Simulation summary

TiTaS2 [Imm2]
functional: DFT-PBE
lattice constant a: 3.274 Å
lattice constant b: 6.533 Å
lattice constant c: 5.682 Å
density: 8.005 g/cm³
mean distance to the nearest neighbour: 2.496 Å
shortest distance between two atoms: 2.495 Å

LuH2 [I4/mmm], under -2% of biaxial strain in the (001) plane
functional: DFT-PBEsol
lattice constant a: 3.439 Å
lattice constant c: 5.038 Å

SrMn2As2 [P-3m1], under -1.6% of biaxial strain in the (0001) plane (on the ordered crystal's own axes)
functional: DFT-PBE
lattice constant a: 4.154 Å
lattice constant c: 7.364 Å
experiment: unstrained SrMn2As2 (P-3m1): a = 4.306, c = 7.315 Å (X-ray diffraction)

WMo2 [C2/m], Pb substituting for Mo (next to 4 Mo and 4 W), 6.25% Pb
functional: DFT-r2SCAN
lattice constant a: 9.548 Å
lattice constant b: 4.490 Å
lattice constant c: 5.499 Å
mean distance from the doped site to its 8 nearest neighbours: 2.831 Å
change in volume per atom: 1.764 %

Cu2HgSiSe4 [I-4], gallium incorporated on the silicon sublattice, 1 in 4
functional: DFT-PBE
lattice constant a: 5.716 Å
lattice constant c: 11.55 Å
mean distance from the doped site to its 4 nearest neighbours: 2.461 Å
change in volume per atom: 0.569 %

CaBe2Ge2 [Cmme], In substituting for Ge (4-fold site), 1 in 12
functional: DFT-PBE
lattice constant a: 5.710 Å
lattice constant b: 5.731 Å
lattice constant c: 9.954 Å
mean distance from the doped site to its 4 nearest neighbours: 2.525 Å
change in volume per atom: 1.515 %

paralaurionite (HPbOCl)
functional: rev-vdW-DF2
lattice constant a: 10.87 Å
lattice constant b: 4.006 Å
lattice constant c: 7.240 Å
density: 6.138 g/cm³
mean distance to the nearest neighbour: 1.764 Å
β of the conventional cell: 117.0 °
experiment: a = 10.865, b = 4.006, c = 7.233 Å (crystal structure refinement, on the paper's own axes), density = 6.2 g/cm³ (paralaurionite)

InGa3Te2S2 [P3m1], arsenic incorporated on the tellurium sublattice (site 2 of 2), 1 in 8
functional: PBE+D3(BJ)
lattice constant a: 3.900 Å
lattice constant c: 16.11 Å
mean distance from the doped site to its 3 nearest neighbours: 2.447 Å
change in volume per atom: -2.149 %

SnBiSbTe4 [R3m]
functional: rev-vdW-DF2
lattice constant a: 4.404 Å
lattice constant c: 41.73 Å

InGaN2 [P-4m2], tin incorporated on the indium sublattice, under -0.5% of biaxial strain in the (001) plane (on the ordered crystal's own axes), 1 in 8
functional: DFT-PBEsol
lattice constant a: 3.320 Å
lattice constant c: 4.826 Å
mean distance from the doped site to its 4 nearest neighbours: 2.085 Å
change in volume per atom: 0.337 %

tausonite (SrTiO3)
functional: DFT-PBEsol
lattice constant a: 3.896 Å
density: 5.152 g/cm³
mean distance to the nearest neighbour: 2.109 Å
mean distance from Sr to its 12 nearest neighbours: 2.755 Å
experiment: a = 3.905 Å, density = 5.13 g/cm³ (specific gravity)

SnPtS2Se2 [P3m1], chlorine incorporated on the sulfur sublattice (site 2 of 2), 1 in 8
functional: PBE+D3(BJ)
lattice constant a: 3.723 Å
lattice constant c: 11.14 Å
mean distance from the doped site to its 3 nearest neighbours: 2.769 Å
change in volume per atom: 1.473 %

AuBr [P42/ncm], platinum incorporated on the gold sublattice, 12.5% Pt
functional: rev-vdW-DF2
lattice constant a: 4.072 Å
lattice constant c: 12.91 Å
mean distance from the doped site to its 2 nearest neighbours: 2.436 Å
change in volume per atom: -2.876 %

CaHfCd6 [P4/mmm]
functional: DFT-PBEsol
lattice constant a: 6.205 Å
lattice constant c: 4.516 Å

Ga2TeSe [P-6m2]
functional: PBE+D3(BJ)
lattice constant a: 3.942 Å
lattice constant c: 16.19 Å

Ti2Nb3CN4 [Immm]
functional: DFT-PBEsol
lattice constant a: 3.048 Å
lattice constant b: 4.321 Å
lattice constant c: 15.40 Å
density: 7.245 g/cm³
mean distance to the nearest neighbour: 2.147 Å
shortest distance between two atoms: 2.124 Å

ScOs2 [P63/mmc], hafnium incorporated on the scandium sublattice, 1 in 12
functional: DFT-r2SCAN
lattice constant a: 5.172 Å
lattice constant c: 8.570 Å
mean distance from the doped site to its 16 nearest neighbours: 3.075 Å
change in volume per atom: -0.026 %

SrPbCl4, (11-20)-oriented film, about 8 Å thick ({110} on the underlying cubic axes)
functional: DFT-PBE
lattice constant a: 8.620 Å
lattice constant b: 8.646 Å
mean distance to the nearest neighbour: 2.961 Å
height between the outermost atoms: 5.004 Å

marcasite FeS2 [Pnnm]
functional: DFT-r2SCAN
lattice constant a: 4.431 Å
lattice constant b: 5.401 Å
lattice constant c: 3.379 Å
experiment: a = 4.445, b = 5.425, c = 3.386 Å (diffraction, on the paper's own axes)

Na3OCl [Pm-3m]
functional: DFT-PBEsol
lattice constant a: 4.482 Å
density: 2.221 g/cm³
mean distance to the nearest neighbour: 2.427 Å
mean distance from Cl to its 12 nearest neighbours: 3.169 Å
experiment: a = 4.5 Å

Be4Te3Se [P-43m]
functional: DFT-r2SCAN
lattice constant a: 5.543 Å

Mg2Zn4S5Se [P3m1], arsenic incorporated on the sulfur sublattice (site 5 of 5), 1 in 15
functional: DFT-PBE
lattice constant a: 3.935 Å
lattice constant c: 19.61 Å
mean distance from the doped site to its 4 nearest neighbours: 2.538 Å
change in volume per atom: 1.102 %

GaAl7 [Cmmm], tin incorporated on the gallium sublattice, 1 in 4
functional: DFT-PBEsol
lattice constant a: 8.268 Å
lattice constant b: 11.33 Å
lattice constant c: 2.833 Å
mean distance from the doped site to its 12 nearest neighbours: 2.949 Å
change in volume per atom: 1.899 %

TaMoN2 [P-6], niobium incorporated on the tantalum sublattice (6-fold site), 16.7% Nb
functional: DFT-r2SCAN
lattice constant a: 5.170 Å
lattice constant c: 5.760 Å
mean distance from the doped site to its 6 nearest neighbours: 2.167 Å
change in volume per atom: 0.044 %

In3GaSe3S [P3m1], Si substituting for Ga, 1 in 4
functional: PBE+D3(BJ)
lattice constant a: 3.935 Å
lattice constant c: 16.15 Å
mean distance from the doped site to its 4 nearest neighbours: 2.452 Å
change in volume per atom: 0.027 %

TiNbAlC [P-3m1], scandium incorporated on the niobium sublattice, 1 in 8
functional: DFT-r2SCAN
lattice constant a: 3.090 Å
lattice constant c: 13.89 Å
mean distance from the doped site to its 3 nearest neighbours: 2.245 Å
change in volume per atom: 0.992 %

ZrTiSi2 [Pmc21]
functional: DFT-PBE
lattice constant a: 3.728 Å
lattice constant b: 5.182 Å
lattice constant c: 6.813 Å
density: 4.927 g/cm³
mean distance to the nearest neighbour: 2.549 Å
shortest distance between two atoms: 2.436 Å

TaNbC2 [P4/mmm]
functional: DFT-PBEsol
lattice constant a: 3.148 Å
lattice constant c: 4.434 Å
density: 11.26 g/cm³
mean distance to the nearest neighbour: 2.217 Å
shortest distance between two atoms: 2.217 Å

NbHf2S2Te4 [P3m1], Se substituting for S (next to 3 Hf), 1 in 8
functional: PBE+D3(BJ)
lattice constant a: 3.688 Å
lattice constant c: 19.16 Å
mean distance from the doped site to its 3 nearest neighbours: 2.648 Å
change in volume per atom: 0.467 %

Sc2AlN3 [Immm]
functional: DFT-PBE
lattice constant a: 3.084 Å
lattice constant b: 4.459 Å
lattice constant c: 9.228 Å
density: 4.159 g/cm³
mean distance to the nearest neighbour: 2.141 Å
shortest distance between two atoms: 2.108 Å

FePtPdNi [Pmmm], gallium incorporated on the iron sublattice, 25% Ga
functional: DFT-PBEsol
lattice constant a: 3.595 Å
lattice constant b: 3.812 Å
lattice constant c: 3.829 Å
mean distance from the doped site to its 12 nearest neighbours: 2.669 Å
change in volume per atom: 0.534 %

3R-NbS2, chlorine incorporated on the sulfur sublattice (site 1 of 2), 4.17% Cl
functional: PBE+D3(BJ)
lattice constant a: 3.298 Å
lattice constant c: 17.69 Å
mean distance from the doped site to its 3 nearest neighbours: 2.553 Å
change in volume per atom: 0.387 %